First-principles data

formula	space group	expt.	theory	volume [Å³ per atom]
chalcopyrite CuAlS2	I-42d	volume 18.57 Å³/atom (diffraction)	DFT-r2SCAN	18.4
BeAl2SiN4	Pmn21, no. 31	-	DFT-r2SCAN	9.4
cerium iron hydride (CeFe2H6)	Cmmm, no. 65	-	DFT-r2SCAN	8.5
GdMg5Sb4	P-3m1	-	DFT-r2SCAN	26.9
Bi6TeO12	R-3	-	r2SCAN+rVV10	15.3
beryllium cadmium tin arsenide (BeCdSn2As4)	I-4, no. 82	-	DFT-r2SCAN	25.1
gallium aluminum antimonide (GaAl4Sb5)	Imm2, no. 44	-	DFT-r2SCAN	29.3
HfNbInC	P-3m1	-	DFT-r2SCAN	16.7
CaMnGe2O6	C2/c	-	r2SCAN+U	12.4
L12 TaIr3	-	volume 14.70 Å³/atom (diffraction)	DFT-r2SCAN	14.8
scandium vanadium oxide (ScV2O6)	Cm, no. 8	-	r2SCAN+U	11.2
defect chalcopyrite cadmium gallium telluride	-	volume 31.32 Å³/atom (diffraction)	DFT-r2SCAN	32.8
barium iron hydride (BaFe2H6)	P6/mmm, no. 191	-	DFT-r2SCAN	10.3
chalcopyrite MgSnAs2	-	-	r2SCAN+rVV10	27.3
TiMnPt2 intermetallic	P4/mmm, no. 123	-	DFT-r2SCAN	14.8
titanium tantalum boride (Ti2Ta3B6)	Cmmm, no. 65	-	DFT-r2SCAN	10.3
MgSb2Se4	Cmc21, no. 36	-	r2SCAN+rVV10	26.9
C14 FeBe2	P63/mmc	volume 8.84 Å³/atom (diffraction)	DFT-r2SCAN	8.6
Li2BeSiS4	I-4, no. 82	-	DFT-r2SCAN	17.8
zinc chromium selenide (ZnCr2Se4)	Fd-3m, no. 227	-	DFT-r2SCAN	20.9
magnesium zinc oxide (Mg4ZnO5)	I4/m, no. 87	-	DFT-r2SCAN	9.4
VTcGa	I4mm	-	DFT-r2SCAN	14.0
AlPSe2S2	P222, no. 16	-	DFT-r2SCAN	29.6
strontium yttrium scandium telluride (SrYScTe4)	P2/m, no. 10	-	r2SCAN+rVV10	34.2